Task: estimate the DFT (LDA) result for Zr2AuGa (space group I4/mmm).
Answer: near-Fermi-level density of states (DOS, window half-width ≈ 0.2 eV) 0.870 states/eV per atom and average vF 4.371 10⁵ m/s

Task: estimate the DFT (LDA) result for ordered NiSn₁.₂₅Ge₀.₇₅ (space group P4̄3m, No. 215) (remark: doubtful).
Answer: near-Fermi-level density of states (DOS, window half-width ≈ 0.4 eV) 0.355 states/eV per atom

Task: estimate the DFT-PBEsol result for Sr₄K (space group R3̄m, No. 166).
Answer: basal-plane resistivity scaling figure of merit (ρ0λ) 27.44 10⁻¹⁶ Ω m², ρ0λ along c 33.00 10⁻¹⁶ Ω m², Voigt-Reuss-Hill Poisson ratio ν_VRH 0.299, longitudinal sound velocity vl (polycrystalline) 2.661 km s⁻¹, polycrystalline transverse sound velocity 1.425 km s⁻¹ and θD from elastic constants 125.0 K

Task: estimate the optB88-vdW result for CoLaGe₃ (space group I4mm, No. 107).
Answer: computed band gap 0.0 eV
When it is measured, the band gap is 0 eV (a metal, no gap).

Q: What does vdW-DF-cx give for PtTeCl2 (space group P-1)?
A: The formation energy from the elements is -0.6 eV per atom.

Task: estimate the DFT-PBEsol result for Zn₃Cd₂S₂Se₃ (space group R3m, No. 160).
Answer: orientationally averaged effective hole mass (harmonic average) 0.295 mₑ, arithmetic mean of the Voigt and Reuss shear moduli 23.04 GPa, Young's modulus (Voigt–Reuss–Hill average) 61.54 GPa, elastic constant C11 96.53 GPa and elastic constant C12 44.69 GPa

Q: What does DFT (LDA) give for ordered In₀.₅Al₀.₅P (space group P3m1, No. 156)?
A: The computed direct gap Eg,dir is 1.387 eV.
In the lab, In0.5Al0.5P (alloy, F-43m) shows a smallest direct gap of 2.69 eV (film, 5 K).

Q: What does r2SCAN+D3(BJ) give for MgSnCl6 (space group R-3)?
A: The volume is 23 Å^3/atom.

Q: What does DFT (LDA) give for Sr₂SeH₂ (space group I4/mmm, No. 139)?
A: The computed band gap is 2.1 eV.

Task: estimate the DFT (LDA) result for Zr6AlN (space group R-3).
Answer: near-Fermi-level density of states (DOS, window half-width ≈ 0.2 eV) 0.937 states/eV per atom

Q: What does SevenNet-0 (machine-learned potential) give for AlNiRuMn (space group F4̄3m, No. 216) (under uniaxial strain of +2.25% in the [001] direction, other dimensions fixed) (remark: without LO-TO splitting)?
A: The top zone-centre optical mode is 271 cm⁻¹.

Task: estimate the DFT-HSE06 result for Bi2O2Te (space group I4/mmm) (-1.6% biaxial strain in the (001) plane) (remark: without LO-TO splitting).
Answer: top zone-centre optical mode 421 cm⁻¹

Q: What does LDA (VWN) give for Li₂Ni₃Ba (space group P6/mmm, No. 191) (using the BaNi₃Zn₂ cell parameters)?
A: The near-Fermi-level density of states (DOS, window half-width ≈ 0.2 eV) is 0.418 states/eV per atom and the maximum local spin moment is 0.000 μB.

Task: estimate the DFT-HSE06 result for BaCuF4 (space group P4/mbm).
Answer: volume 17 Å^3/atom
When BaCuF4 (Cmc21) is measured, the volume is 14.46 Å³/atom (diffraction).

Q: What does LC-ωPBE give for Pb₂NaKBr₆ (space group R3, No. 146) (under uniaxial strain of +0.8% in the [11̄00] direction)?
A: The computed direct gap Eg,dir is 7.969 eV.

Task: estimate the SevenNet-l3i5+D3(BJ) (machine-learned potential) result for PbBa₂F₆ (space group Immm, No. 71).
Answer: formation energy from the elements -3.5 eV per atom

Task: estimate the rev-vdW-DF2 result for ordered Sn₀.₅Ge₀.₅S₂ (space group P2₁, No. 4).
Answer: volume 27 Å^3/atom

Task: estimate the DFT-HSE06 result for hexagonal InGaO3 (space group P63/mmc) (+1.6% biaxial strain in the (11-20) plane, other dimensions held).
Answer: computed band gap 3.0 eV
In experiments on unstrained InGaO3 (β-Ga2O3 type, C2/m), the band gap is 3.3 eV (approximate).

Q: What does DFT-PBEsol give for ZnIrNb₂ (space group P4/mmm, No. 123)?
A: The directionally averaged resistivity–mean free path product is 7.599 10⁻¹⁶ Ω m², the basal-plane resistivity scaling figure of merit (ρ0λ) is 6.072 10⁻¹⁶ Ω m², the ρ0λ along c is 15.29 10⁻¹⁶ Ω m², the Voigt-Reuss-Hill Poisson ratio ν_VRH is 0.299, the longitudinal sound velocity vl (polycrystalline) is 5.225 km s⁻¹ and the polycrystalline transverse sound velocity is 2.796 km s⁻¹.

Q: What does PBEsol+SOC give for Mn₃V₂Ti (space group P4/mmm, No. 123) (remark: doubtful)?
A: The computed band gap is 0.0 eV.

Q: What does DFT-HSE06 give for CoRuZrSc (space group P4mm, No. 99) ((100)-plane biaxial strain: -1.2%) (remark: without LO-TO splitting)?
A: The top zone-centre optical mode is 330 cm⁻¹.

Q: What does DFT-r2SCAN give for Al2HF5 (space group C2)?
A: The arithmetic mean of the Voigt and Reuss shear moduli is 64.16 GPa, the Young's modulus (Voigt–Reuss–Hill average) is 129.2 GPa, the ω_max(Γ) of the simulation cell is 1887 cm⁻¹, the enthalpy of mixing ΔH_mix from the R3̄c end members AlH₃ and AlF₃ is 19.66 meV per atom, the Voigt-Reuss-Hill Poisson ratio ν_VRH is 0.007 and the longitudinal sound velocity vl (polycrystalline) is 6.573 km s⁻¹.

Q: What does DFT-PBEsol give for Ag₂Sc₃Mg (space group P4/mmm, No. 123) (remark: without LO-TO splitting)?
A: The top zone-centre optical mode is 261 cm⁻¹.

Q: What does vdW-DF2 give for BiPb₂K₄Sb₃ (space group Cm, No. 8)?
A: The computed band gap is 0.0 eV.

Q: What does DFT-PBEsol give for rutile-type silicon dioxide?
A: The computed band gap is 5.3 eV.
As measured, SiO2 (P42/mnm) has an optical gap of 8.75 eV (single crystal, 290 K, optical absorption threshold).

Task: estimate the HSE12s result for Sn₂Ru₂LaCa (space group P4mm, No. 99).
Answer: lowest optical phonon frequency at Γ (imaginary shown as negative) 86.98 cm⁻¹

Q: What does DFT-HSE06 give for CuRhZrSc (space group F4̄3m, No. 216) (+2.25% biaxial (001) strain at constant perpendicular cell length) (remark: without LO-TO splitting)?
A: The top zone-centre optical mode is 229 cm⁻¹.

Q: What does DFT-HSE06 give for HgNa₃F₆ (space group R3, No. 146) (at p = 8 GPa) (remark: doubtful: the average over energy may be far from the value at the Fermi level itself, and can even change the other way)?
A: The near-Fermi-level density of states (DOS, window half-width ≈ 0.2 eV) is 0.861 states/eV per atom.

Task: estimate the SevenNet-0 (machine-learned potential) result for CaBaB₂O₅ (space group C2, No. 5).
Answer: formation energy from the elements -2.8 eV per atom

Q: What does DFT-PBEsol give for NaRhSe2 (space group R-3m)?
A: The compression modulus is 58 GPa.

Task: estimate the AFQMC result for Mg₄AsPN₆ (space group Cm, No. 8).
Answer: cohesive energy 4.396 eV per atom

Q: What does DFT-r2SCAN give for SnW (space group I4/mmm, No. 139)?
A: The volume is 21 Å^3/atom.